DFT results

Q: What does DD-PBE0 give for AgNCO in P21/m?
A: The calculated widest gap near the Fermi level is 5.596 eV and the calculated gap between filled and empty levels is 5.596 eV.

Q: What does HISS give for V substituting for Zr in a sheet of ZrTiI4 (1 in 6)?
A: The calculated widest gap near the Fermi level is 1.207 eV, the calculated gap between filled and empty levels is 1.207 eV, the net spin moment of the cell is 3 μB and the largest spin moment on one atom is 2.700 μB.

Q: What does mBEEF give for RbAg3Se2 in P-3m1?
A: The calculated widest gap near the Fermi level is 2.345 eV and the calculated gap between filled and empty levels is 2.345 eV.

Q: What does GGA-PBEsol give for the point defect He(i)^0 in CsLiZrF6 in P312 (27 atoms per supercell)?
A: The calculated widest gap near the Fermi level is 6.962 eV and the calculated gap between filled and empty levels is 6.962 eV.

Task: estimate the GGA-PBEsol result for a neutral Se vacancy (site 1 of 3) in Cd4Zn2S3Se3 in Cm (36-atom cell).
Answer: calculated widest gap near the Fermi level 1.470 eV and calculated gap between filled and empty levels 1.470 eV

Task: estimate the DD-RSH-CAM result for the point defect La(Y) in scheelite-type yttrium orthovanadate in I41/a (sublattice concentration 1/4).
Answer: calculated widest gap near the Fermi level 5.783 eV and calculated gap between filled and empty levels 5.783 eV
Experiment gives undoped YVO4 (I41/amd) a band gap of 3.8 eV.

Q: What does HSE give for the point defect V(Zn)^0 (site 2 of 5) in ordered Cd0.5Zn0.5S0.8Se0.2 in Cm (40 atoms per supercell) (remark: doubtful: the moment doesn't fit the electron count, so bands are partly filled on this k-mesh)?
A: The calculated widest gap near the Fermi level is 1.651 eV, the calculated gap between filled and empty levels is 0.000 eV, the net spin moment of the cell is 1 μB and the largest spin moment on one atom is 0.274 μB.

Q: What does LDA give for the point defect As(S) (site 1 of 2) in 3R-molybdenum disulphide (with 12.5% arsenic)?
A: The calculated widest gap near the Fermi level is 0.463 eV and the calculated gap between filled and empty levels is 0.000 eV.

Task: estimate the r²SCAN result for Cs substituting for Tl (4-fold site) in Tl4ZrS4 in C2/m (1 in 12).
Answer: calculated widest gap near the Fermi level 1.540 eV and calculated gap between filled and empty levels 1.540 eV

Task: estimate the TPSSh result for Ca substituting for Ti in TiS3 in P21/m (1 in 8).
Answer: calculated widest gap near the Fermi level 0.608 eV and calculated gap between filled and empty levels 0.608 eV
In experiments on undoped TiS3 (P21/m), the band gap is 1.0 eV.

Q: What does PBE0 give for ordered Ga0.5Al0.5P0.75Sb0.25 in P3m1?
A: The calculated widest gap near the Fermi level is 1.343 eV and the calculated gap between filled and empty levels is 1.343 eV.

Q: What does MS-PBEl give for strontium stannate (SrSnO3) in Imma?
A: The calculated widest gap near the Fermi level is 2.276 eV and the calculated gap between filled and empty levels is 2.276 eV.
As measured, SrSnO3 (perovskite, Pnma) has an optical gap of 4.06 eV.

Task: estimate the r²SCAN result for the point defect Pb(Tl) (6-fold site) in Nb2Tl5S4Br9 in C2/m (sublattice concentration 1/10).
Answer: calculated widest gap near the Fermi level 1.833 eV and calculated gap between filled and empty levels 0.000 eV

Task: estimate the HSE12s result for the point defect V(Mo)^0 (site 1 of 4) in ordered MoS1.5Se0.5 in R3m (36 atoms per supercell).
Answer: calculated widest gap near the Fermi level 0.858 eV and calculated gap between filled and empty levels 0.858 eV
Measurements on MoS1.5Se0.5 (alloy, P63/mmc) find an optical gap of 1.79 eV (1 layer, photoluminescence).

Q: What does HSE give for the point defect V(Ag)^0 in AgHg2I5 in P1 (32 atoms per supercell)?
A: The calculated widest gap near the Fermi level is 2.231 eV and the calculated gap between filled and empty levels is 0.000 eV.

Q: What does GGA-PBEsol give for Cs3HSe2O8 in C2/m?
A: The calculated widest gap near the Fermi level is 4.000 eV and the calculated gap between filled and empty levels is 4.000 eV.